Computed values

formula & space group & case & method & remark & work function φ [eV] & expt. \\
\hline
TiSTe & R-3m & freestanding sheet, 3-layer & r2SCAN+rVV10 & doubtful & 4.8 & - \\
Sc2RuPd & P4/mmm & (110)-oriented surface, 9.1 Å thick & r2SCAN+SOC & - & 4.0 & - \\
PtSSe & - & I substituting for Se in a sheet, 1 in 12 & PBEsol & doubtful & 5.0 & - \\
CoTe & P4/nmm & sheet, 3 layers & r2SCAN & - & 4.2 & - \\
AgCuAu2Sn2 & Immm & (100)-oriented surface, 7.9 Å thick & r2SCAN & - & 4.4 & - \\
Ta4WMn5 & P4/mmm & (101)-oriented surface, 11.8 Å thick & r2SCAN & - & 4.0 & - \\
Nb4B2SnS & P-6m2 & (11-20)-oriented surface, 6.6 Å thick & r2SCAN & - & 4.1 & - \\
TiTe (titanium monotelluride) & P4/nmm & freestanding sheet, 4-layer & HISS & - & 4.0 & - \\
bcc vanadium & - & (10-10)-oriented surface, 11.1 Å thick & TM & - & 4.0 & V (Im-3m): work function 4.3 eV \\
Ta2NbCN2 & P3m1 & (11-20) surface, 5.9 Å film & r2SCAN+SOC & - & 4.4 & - \\
Hf2Se3 & P21/m & (100) surface, 12.7 Å film & PBEsol & - & 4.2 & - \\
La4AsTe3 & R-3m & (10-10) surface, 6.4 Å film & rev-vdW-DF2 & - & 3.1 & - \\
half-Heusler YbPdBi & - & (110)-oriented surface, 9.4 Å thick & v2-sregTM & - & 3.8 & - \\
Sc4Ir2Rh & R-3m & (0001)-oriented surface, 21.9 Å thick & optB88-vdW & - & 2.3 & - \\
HfNbSnS6 & P312 & freestanding sheet, 1 layer thick & HSEsol & doubtful: the k-mesh, or the interpolation on it, may be too coarse & 5.8 & - \\
Sr3InAlSi2 & Imm2 & (010)-oriented surface, 9.5 Å thick & r2SCAN & - & 3.2 & - \\